Simulation summary

crystal & symmetry & case & method & result & lab value \\
\hline
B2 CoFe & - & - & PBEsol+SOC & density of states within about 0.2 eV of the Fermi level 0.822 states/eV per atom; largest spin moment on one atom 2.714 μB; largest orbital moment on one atom, in size 0.066 μB & ordered moment = 3 μB (CuZn type, for Fe, ordered state) \\
AsKTe$_3$ & No. 71 & - & r2SCAN & density of states within about 0.2 eV of the Fermi level 0.447 states/eV per atom & - \\
Pd3Al & Pm-3m & - & r2SCAN & density of states within about 0.2 eV of the Fermi level 0.754 states/eV per atom; mean Fermi velocity 3.669 10⁵ m/s; shear modulus (Hill average) 57.40 GPa; Young's modulus (Hill average) 156.0 GPa; elastic constant C11 222.7 GPa; elastic constant C12 164.5 GPa & - \\
S & I4/mmm & at 3 GPa & r2SCAN+rVV10 & volume 20.2 Å³ per atom & S (Fddd) at ambient pressure: volume = 25.32 Å³/atom (diffraction) \\